{"compound": "C2 La3 N3 Rh2", "space_group": "I4/mmm", "method": "HSE", "DOS within ~0.4 eV of EF [states/eV per atom]": 0.194}
{"compound": "1T-palladium diselenide", "system": "freestanding sheet, 1 layer", "method": "LDA", "ionization potential (IP) [eV]": 5.64}
{"compound": "Ga1 Lu1 Ni1 Sc1", "space_group": "I4/mmm", "method": "BEEF-vdW", "remark": "doubtful: it includes the strain energy of another functional's geometry", "energy of mixing ΔE_mix (reference states: Sc2NiGa and Lu2NiGa, both in space group P4/mmm) [meV/atom]": 13.74}
{"compound": "Hf4TeS3H4Br4", "space_group": "R3m", "method": "PET-OMat-S+D3(BJ) (machine-learned potential)", "V/N [A^3/atom]": 18.2}
{"compound": "tetragonal perovskite strontium hafnate", "system": "scandium-on-strontium substitution (ScSr), 1 in 6", "method": "r2SCAN+D3(BJ)-ATM", "M_tot per cell [μB]": 1, "maximum site-projected spin moment [μB]": 0.683}
{"compound": "Al1 Ga1 Mg1 Se2 Te2", "space_group": "P1", "system": "antimony-on-selenium substitution (SbSe) (site 1 of 2), 1 in 10", "method": "GGA-PBEsol", "theoretical highest occupied to lowest unoccupied eigenvalue gap [eV]": 0.227}
{"compound": "C40 tantalum digermanide", "method": "r²SCAN", "formation energy from the elements [eV atom⁻¹]": -0.19}
{"compound": "Mg2 O1 Sc6", "space_group": "Fm-3m", "method": "r²SCAN", "cell length a [angstrom]": 9.097, "density [g/cm3]": 2.950, "mean nearest-neighbour distance [angstrom]": 2.448, "shortest interatomic distance d_min [angstrom]": 2.228}
{"compound": "Ni4 Pt7", "space_group": "P-1", "method": "r²SCAN", "remark": "doubtful", "bulk modulus B [GPa]": 228}
{"compound": "dicalcium manganate", "system": "film, in (010) orientation,, about 14 Å thick (on the ordered crystal's own axes), with Mg for the outermost Ca", "method": "HSEsol", "magnetization M [μ_B/atom]": 0.43}
{"compound": "Ag1 Cu2 Sb2 Sr1 (10-10) surface", "space_group": "P-3m1", "system": "7.6 Å film", "method": "HISS", "theoretical band gap Eg [eV]": 0.00}
{"compound": "Ba3 Sn2 Zn2", "space_group": "C2/m", "system": "neutral tin vacancy (VSn), 28-atom cell", "method": "HSE", "DOS within ~0.4 eV of EF [states/eV per atom]": 0.489}
{"compound": "HfIr5Al4", "space_group": "P4/mmm", "method": "PET-OMat-S (machine-learned potential)", "V/N [A^3/atom]": 14.4}
{"compound": "In3 Se1 (11-20) surface", "space_group": "R-3m", "system": "9.8 Å film", "method": "HSE", "theoretical band gap Eg [eV]": 0.00}
{"compound": "Ir1 La1 O1 Sb1", "space_group": "P4/nmm", "system": "neutral antisite antimony on the iridium sublattice (SbIr), 32-atom cell", "method": "r²SCAN", "DOS within ~0.4 eV of EF [states/eV per atom]": 0.270}
{"compound": "Ag2 Al1 Cu4 (11-20) surface", "space_group": "R3m", "system": "5.5 Å film", "method": "r²SCAN", "work function φ [eV]": 4.17}
{"compound": "Ba1 Cu2 Rb9 Sb4", "space_group": "Cm", "system": "close pair", "method": "HSE", "remark": "doubtful: it includes the strain energy of another functional's geometry", "E_int of the pair (< 0 for attraction) [eV]": -0.470}
{"compound": "Lu4 S1 Se3", "space_group": "Pm-3m", "method": "SOGGA", "DOS within ~0.4 eV of EF [states/eV per atom]": 0.408, "energy of mixing ΔE_mix (reference states: LuS and LuSe, both in space group Fm-3m) [meV/atom]": 21.24}
{"compound": "Pd2 Si2 Zr1", "space_group": "I4/mmm", "method": "GGA-PBEsol", "bulk modulus B [GPa]": 176}
{"compound": "tusionite (MnB2SnO6)", "system": "silicon-on-boron substitution (SiB), 1 in 8", "method": "r²SCAN", "cell length a [angstrom]": 4.824, "c [angstrom]": 15.43, "⟨d⟩ from the doped site to its 3 NNs [angstrom]": 1.660, "relative variation of the volume per atom [%]": 2.766}
{"compound": "Ba3 Ga1 O5", "space_group": "I4/mcm", "system": "neutral barium vacancy (VBa) (8-fold site), 36-atom cell, from the pure elements", "method": "MACE-MPA-0 (machine-learned potential)", "E_f [eV]": 7.88}
{"compound": "O6 Rb1 Sc1 Se2", "space_group": "P63mc", "system": "chlorine-on-oxygen substitution (ClO) (4-fold site), 1 in 24", "method": "HSE", "theoretical largest gap near EF [eV]": 2.075, "theoretical highest occupied to lowest unoccupied eigenvalue gap [eV]": 1.713, "M_tot per cell [μB]": 1, "experiment": "undoped O6 Rb1 Sc1 Se2 (P63mc): optical gap = 4.9 eV (298 K, UV-vis diffuse reflectance)"}
{"compound": "In5 S7", "space_group": "C2/m", "system": "neutral sulfur vacancy (VS) (site 1 of 4), 36-atom cell", "method": "r²SCAN", "DOS within ~0.4 eV of EF [states/eV per atom]": 0.154}
{"compound": "Al1 Li1 Mo1 Os1", "space_group": "F-43m", "system": "neutral antisite molybdenum on the osmium sublattice (MoOs), 32-atom cell, from the pure elements", "method": "r²SCAN", "E_f [eV]": 2.00}
{"compound": "Co6 Nb1 Ni6 Ta1 W2", "space_group": "Imm2", "method": "r2SCAN+rVV10", "DOS within ~0.4 eV of EF [states/eV per atom]": 0.681}
{"compound": "Ag1 Al3 Cu4", "space_group": "P3m1", "method": "r²SCAN", "DOS within ~0.2 eV of EF [states/eV per atom]": 0.274}
{"compound": "VPt3", "space_group": "P21/m", "method": "r2SCAN+rVV10", "V/N [A^3/atom]": 14.5, "experiment": "VPt3 (Pm-3m): volume = 14.49 Å³/atom (diffraction)"}
{"compound": "beta-polonium (10-10) surface", "system": "9.6 Å film", "method": "GGA-PBEsol", "work function φ [eV]": 4.56}
{"compound": "Ga6 Sr1 (101) surface", "space_group": "P4/nbm", "system": "11.9 Å film", "method": "HSE", "theoretical band gap Eg [eV]": 0.00}
{"compound": "Au4 Ti1", "space_group": "C2/m", "system": "cobalt-on-gold substitution (CoAu), 1 in 24", "method": "HSE", "substitution energy E_sub [eV]": 0.81}
{"compound": "3C-aluminum nitride", "system": "cobalt-on-aluminum substitution (CoAl), 3.7% Co", "method": "HSE", "remark": "doubtful", "theoretical largest gap near EF [eV]": 2.141, "experiment": "undoped AlN (zincblende, F-43m): band gap = 5.34 eV"}
{"compound": "Ag2 Au2 Mg3 (10-11) surface", "space_group": "R-3m", "system": "11.7 Å film", "method": "GGA-PBEsol", "work function φ [eV]": 3.73}